Calculated properties

formula; space group; case; functional; remark; ω_max(Γ) [cm-1]; experimental value
Co2Zn2Ge; P-3m1; -; HSEsol; without LO-TO splitting; 302; -
KRbAuBr3I; Pm; -; DFT-HSE06; without LO-TO splitting; 179; -
Ba3Sn2O7; Cmmm, No. 65; biaxially strained by -1% in the (001) plane; DFT-PBEsol; without LO-TO splitting; 673; -
Ni3In; I4/mmm, No. 139; -; PET-OMat-S (machine-learned potential); without LO-TO splitting; 251; -
gallium(III) arsenide; P63/mmc, No. 194; -; DFT-PBEsol; without LO-TO splitting; 160; GaAs (F-43m): highest zone-centre phonon 267.5 cm⁻¹ (zone-centre TO phonon)
AuGeAs2; C2/m, No. 12; biaxially strained by +0.75% in the (010) plane; DFT-PBEsol; without LO-TO splitting; 229; -
GaAl4Sb2N3; C2, No. 5; -; PET-OMAD-S (machine-learned potential); without LO-TO splitting; 735; -
InGaAl2Sb4; P-4m2; -; DFT-r2SCAN; without LO-TO splitting; 328; -
chalcopyrite CuBSe2; I-42d, No. 122; biaxially strained by +1% in the (001) plane; r2SCAN+D3(BJ); without LO-TO splitting; 584; -
yttrium(III) oxide; Pbcn, No. 60; under 10 GPa pressure; DFT-r2SCAN; without LO-TO splitting; 616; Y2O3 (Ia-3) at ambient pressure: highest zone-centre phonon 592 cm⁻¹ (powder, Raman)
Zr3In; Pm-3n; -; PET-OMAD-S (machine-learned potential); without LO-TO splitting; 202; -
LaCuAs; P63/mmc; -; optPBE-vdW; without LO-TO splitting; 224; -
Au2ZnSnS3Se; P1; -; DFT-PBEsol; without LO-TO splitting; 335; -
HfZr2Se3Te3; P3m1; at 3 GPa; r2SCAN+D3(BJ); without LO-TO splitting; 257; -
Zn2ScAl3O8; R-3m; -; DFT-HSE06; without LO-TO splitting; 738; -
Cs2SrMgBi2; P-4m2; -; DFT-HSE06; without LO-TO splitting; 178; -